Calculated properties

Q: What does PET-MAD-S 1.6 (machine-learned potential) give for YScInN3 in No. 156?
A: The cell volume per atom is 12.8 Å³ per atom.

Q: What does EAM (force field) give for TiAl3 in No. 65?
A: The cell volume per atom is 17.1 Å³ per atom.

Q: What does PBEsol give for B3N2As in No. 119 (+0.8% biaxial strain in the (001) plane)?
A: The cell volume per atom is 8.2 Å³ per atom.

Task: estimate the PBE result for alpha-Zr.
Answer: cell volume per atom 23.7 Å³ per atom
As measured, Zr (P63/mmc) has a volume of 23.28 Å³/atom (diffraction).